Formula, Space group, Case, measured, Method, Remark, Result
HfPdSi, "P-62m, no. 189", -, HfPdSi (Pnma): volume 16.05 Å³/atom (diffraction), DFT-r2SCAN, -, average volume per atom 16.1 Å³ per atom
SrMg5P4(11-20) slab, "P-3m1, no. 164", film 4.2 angstroms in thickness, -, DFT-PBEsol, -, calculated lowest direct bandgap 1.326 eV
o-MAX TiMo2AlC2, -, -, -, PET-OMat-S (machine-learned potential), -, Hill-averaged shear modulus GH 125.9 GPa; modulus of elasticity (Hill average) 315.0 GPa; stiffness matrix element C11 368.8 GPa; stiffness matrix element C12 115.7 GPa; stiffness matrix element C13 144.2 GPa; stiffness matrix element C33 350.4 GPa
LaCmCl6, P-6, -, -, BLYP+U, -, magnetic moment per atom 0.88 μB/atom
SnGe5(010) slab, "P2_1/m, no. 11", "slab thickness 8.2 Å, H-passivated", -, MS0, -, EA 3.46 eV
La3Pd2Ag, "R-3c, no. 167", -, -, r²SCAN+D3(BJ)-ATM, -, heat of formation -0.54 eV/atom
Pt3Se4Te2, "Cm, no. 8", "nanosheet, 1-layer-thick film", -, r²SCAN+D3(BJ), -, average nearest-neighbor distance 2.547 Å; thickness t measured between outermost atomic centres 2.882 Å; unit cell dimension a 3.780 Å; cell length b 19.63 Å
Al2WO6, P42/mnm, "Mo substituting for W, 1 in 4", -, BEEF-vdW, -, calculated widest gap in the density of states around EF 1.315 eV; calculated energy separation between the highest filled and lowest empty states 1.315 eV
MnFeSi, P-62m, "(10-10) surface, 10.9 Å film", -, DFT-HSE06, -, magnetic moment per atom 1.84 μB/atom
anticotunnite dimagnesium silicide, -, "substitutional Cd impurity at the Mg site (13-fold site), sublattice concentration 1/32", -, DFT-r2SCAN, -, ΔE_sub 0.68 eV
RuNi2Al3, "P-3m1, no. 164", -, -, DFT-HSE06, -, N(E) within ~0.4 eV of EF 0.381 states/eV per atom
BaCa2MgSi2O8, "P-3, no. 147", -, -, TASK, -, calculated band gap Eg 7.58 eV
Mg2InN, "P6_3/mmc, no. 194", -, -, PET-OMAD-S (machine-learned potential), without LO-TO splitting, highest optical phonon frequency at Γ 487 cm-1
TaMoS3Se, P-3m1, "neutral Se vacancy, 36-atom cell, from the pure elements", -, rVV10, -, formation energy 2.20 eV
MnPt2Cu6(100) slab, "C2/m, no. 12", film 10.5 angstroms in thickness, -, DFT (LDA), not the ground state; doubtful: it includes the strain energy of another functional's geometry, E_surf 2.47 J/m2
IrPTe, "Pca2_1, no. 29", -, -, SCAN+rVV10, -, effective mass of electrons 0.60 m_e